Simulation summary

| Formula | Space group | System | Functional | Result | measured |
|---|---|---|---|---|---|
| LiAlI4 | Pc | - | r²SCAN, of the electrons alone, at long wavelengths | n_max − n_min 0.021; refractive index (RI) 1.857 | - |
| tetragonal NbRbBr6 | I-4 | - | r²SCAN+rVV10 | V/N 34.6 Å³/atom | - |
| rhombohedral Y2NPo | R-3m | - | r²SCAN+rVV10 | calculated density 7.68 g/cm^3; formation energy with respect to competing phases 201 meV atom⁻¹; cohesive energy (E_coh) 5.41 eV atom⁻¹; DOS at the Fermi level 0.44 per eV per atom | - |
| trigonal Cd2BaAs2 | P-3m1 | - | HSE06 | calculated minimum direct band gap 0.73 eV | Cd2BaAs2 (CaAl2Si2-type trigonal, P-3m1): band gap = 0.4 eV (ceramic, four-probe electrical resistivity versus temperature) |
| tetragonal AgNaKPS4 | I-4 | gap: HSE06, wavelength: 1064, thickness: 500 | an independent-particle absorption spectrum (r²SCAN, shifted to HSE06's gap) | Abbe's number 18.1 | - |
| ScAs | Fm-3m | - | PET-OMAD, Reuss's bound at 300 K (on a structure that the potential relaxed and DFT didn't) | bulk modulus in the Reuss approximation at room temperature computed with a machine-learned force field 82 GPa | - |
| Ba3MoO3N2 | I4cm | - | r²SCAN+rVV10 | V/N 18.1 Å³/atom | - |
| hexagonal PbSc2Te | P-6m2 | - | r²SCAN+rVV10 | net spin moment 0.00 Bohr magnetons per atom | - |
| BaCuSn2 | Cmcm | - | r2SCAN | net spin moment 0.00 Bohr magnetons per atom | - |
| Zr2Sn | P63/mmc | - | r2SCAN | formation energy from the elements -0.53 eV atom⁻¹ | - |
| CaRhGeSi | Cmcm | - | r2SCAN | formation energy from the elements -0.68 eV atom⁻¹ | - |
| KSn2SbTe4 | R-3m | - | derived from perturbation theory for the dielectric response (r²SCAN) | maximum principal refractive index n_max 5.37; ⟨Z*⟩(Sb) 7.52 e | - |
| KCu2Se2 | I4/mmm | - | phonons alone in PBEsol, at 300 K | electron MFP at room temperature 5.0 nm | - |
| monoclinic FeTlS2 | C2/m | - | r²SCAN+rVV10 | calculated band gap 1.17 eV | - |
| rhombohedral lutetium oxyfluoride | R-3m | - | r²SCAN, of the electrons alone, at long wavelengths | n_max − n_min 0.146; refractive index (RI) 1.752 | - |
| orthorhombic MgCa2PN | Ima2 | - | r²SCAN, for one domain at 0 K | absolute c-axis piezoelectric strain coefficient d33 6.8 pC/N | - |